DFT results

Crystal & Symmetry & Case & Method & Remark & CBM depth below vacuum [eV] & measured \\
\hline
monoclinic Si & C2/m, #12 & (001) surface plane, slab thickness 4.7 Å, H-passivated & LDA & - & 3.64 & - \\
rhombohedral Zn2Ti3O8 (zinc titanium oxide) & R-3m, #166 & (0001) surface plane, d_slab = 4.7 Å & PBEsol & - & 3.92 & - \\
trigonal CaAl2PbSi (calcium aluminum lead silicide) & P3m1, #156 & (11-20) surface plane, d_slab = 8.7 Å & revPBE & - & 3.10 & - \\
CuPt-type Ga2AsSb & - & (11-20) surface plane, d_slab = 6.4 Å & PBE+D3(BJ) & - & 4.62 & - \\
tetragonal LiAgCl2 (lithium silver chloride) & P4/mmm, #123 & (110) surface plane, d_slab = 8.0 Å & MS2 & - & 3.22 & - \\
alpha-GeSe & Pnma & sheet, 3 layers & LDA & - & 3.93 & GeSe (Pnma): electron affinity = 4.27 eV (ionisation energy less the band gap) \\
PbO (lead oxide) & - & two-dimensional structure & RPBE & - & 1.52 & - \\
rhombohedral PbSnSTe & R3m, #160 & (11-20) surface plane, d_slab = 8.6 Å & PW91 & - & 3.68 & - \\
Si4H & - & two-dimensional structure, fluorine replacing the outermost hydrogen & HSE06@PBE & - & 5.45 & - \\
rhombohedral Al2NP & R3m, #160 & (11-20) surface plane, d_slab = 3.5 Å & PBEsol & - & 3.26 & - \\
Hf2ZrS6 (hafnium zirconium sulfide) & - & V(S)^{×} (next to 2 Hf and 1 Zr) in a sheet, 27-atom host supercell & HSEsol & doubtful & 4.75 & - \\
hexagonal BN & P-6m2, #187 & two-dimensional structure, 2 layers thick & LDA & doubtful & 1.84 & BN (cubic, F-43m): electron affinity = -0.3 eV \\
orthorhombic SrZrO3 (strontium zirconium oxide) & Pnma, #62 & (001) surface plane, d_slab = 8.7 Å & PBE & - & 2.15 & - \\
tetragonal SnSiO4 & I41/amd, #141 & (110) surface plane, d_slab = 7.0 Å & LDA & - & 6.79 & - \\
trigonal Ga2AlSb3 (gallium aluminum antimonide) & P3m1, #156 & (11-20) surface plane, d_slab = 8.8 Å & LDA & - & 4.00 & - \\
wurtzite InN & P63mc & (10-10) surface, 9.2 Å film & PBEsol & - & 4.84 & InN (P63mc): electron affinity = 5.8 eV (approximate) \\